Computed values

Formula & Space group & Case & Functional & Remark & Result & observed \\
\hline
orthorhombic HfVB4 & Pmmm & 1 + 1 superlattice & RPA@r2SCAN & - & ΔH_f -0.81 eV/atom & - \\
monoclinic Sr2YBiO6 & C2/m & - & r²SCAN & - & calculated density 6.335 g/cm^3; average nearest-neighbor distance ⟨d_NN⟩ 2.192 Å; lattice constant a 10.24 Å; b-axis lattice constant 5.957 Å; lattice parameter c 5.975 Å; angle β between the conventional lattice vectors a and c 125.0 ° & - \\
Mg2TiO4 & C2/m & - & r²SCAN & - & V/N 11.6 Å^3/atom & - \\
monoclinic TaNbC & Cm & - & r²SCAN & - & calculated density 11.37 g/cm^3; average nearest-neighbor distance ⟨d_NN⟩ 2.180 Å; lattice constant a 5.417 Å; b-axis lattice constant 9.384 Å; lattice parameter c 4.928 Å; angle β between the conventional lattice vectors a and c 90.00 ° & - \\
MgGeO2 & P63mc & - & r2SCAN+rVV10 & - & m_h* (harmonic average over directions) 1.099 m0 & - \\
tetragonal Mg3TaPd4 & P4/mmm & - & PET-OMat-S (machine-learned potential) & - & elastic modulus C44 69.92 GPa; polycrystalline Poisson's ratio ν (Hill average) 0.324; aggregate compressional wave velocity V_P 4.350 km s⁻¹; polycrystalline transverse sound velocity 2.220 km s⁻¹; Debye temperature from elastic wave velocities 292.6 K & - \\
monoclinic ordered Mg0.5Hg0.5Se & P2_1/m & - & DD-r2SCANH & - & calculated band gap 1.55 eV & - \\
rhombohedral ordered In0.5Ga0.5P0.5Sb0.5 & R3m & - & r²SCAN & - & ΔH_f -0.24 eV/atom & - \\
orthorhombic ordered In0.25Al0.75P & Pmm2 & - & SevenNet-l3i5 (machine-learned potential) & - & V/N 22.1 Å^3/atom & - \\
NbPtZn & P-6m2 & - & GAM & without LO-TO splitting & ω_max(Γ) 246 cm⁻¹ & - \\
tetragonal AgScS2 & P-4m2 & - & r2SCAN+SOC & - & ΔH_f -1.31 eV/atom & - \\
orthorhombic Y3Au2 & Cmmm & - & HSE & - & mean density of states in a window of roughly ±0.2 eV centred on E_F 0.728 states/eV per atom & - \\
Ca4AuCu & I422 & - & r²SCAN & - & V/N 29.0 Å^3/atom & - \\
chalcopyrite cadmium germanium arsenide & - & +3% uniaxial strain along [110], other dimensions held & r²SCAN & without LO-TO splitting & ω_max(Γ) 254 cm⁻¹ & CdGeAs2 (I-42d): highest zone-centre phonon 274 cm⁻¹ (at room temperature, by Raman scattering, on a slice of an ingot) \\
rhombohedral CaB2GeO6 & R-3 & - & r²SCAN & - & frequency of the lowest Γ-point optical mode (negative values denote imaginary frequencies) 186.8 cm⁻¹; average lattice thermal conductivity at 300 K 13.25 W m⁻¹ K⁻¹; κ_L (⊥ c, 300 K) 15.67 W m⁻¹ K⁻¹; c-axis phonon thermal conductivity κ_ph at T = 300 K 8.401 W m⁻¹ K⁻¹; directionally averaged lattice thermal conductivity at 300 K without isotope scattering 13.55 W m⁻¹ K⁻¹ & - \\
hexagonal LaCu2Ag3 & P6/mmm & on the lattice of LaPt2Ag3 & GGA-PBEsol & - & ρ_ab (phonon-limited, 300 K) 42.11 μΩ-cm; c-axis resistivity due to electron-phonon scattering at 300 K 13.68 μΩ-cm; e-ph coupling constant 0.411; mean free path of electrons at 300 K 6.452 nm & - \\